| Formula | Space group | Method | Result | experimental value |
|---|---|---|---|---|
| La3SbP2 | #71 | r²SCAN+rVV10 | C11 122 GPa; C12 23.2 GPa; C13 62.3 GPa; C22 157 GPa; C23 22.3 GPa; C33 126 GPa | - |
| KCuHfS3 | #63 | HSE06 | calculated Eg (direct) 1.69 eV; calculated band gap in the presence of spin-orbit coupling 1.64 eV; calculated smallest same-k valence-to-conduction gap with SOC 1.69 eV | optical gap 1.7 eV (roughly, at an unstated temperature, by diffuse reflectance, on a powder) |